Simulation summary

Task: estimate the PET-OMat-S (machine-learned potential) result for Ti4TaSi5 in P4/mmm.
Answer: mean atomic volume 14.8 Å³ per atom

Task: estimate the r2SCAN+D3(BJ)-ATM result for C6HF5O in Cc (-2% uniaxial strain along [100]).
Answer: mean atomic volume 11.1 Å³ per atom
As measured, unstrained C6HF5O (Cc) has a volume of 12.02 Å³/atom (292 K, diffraction).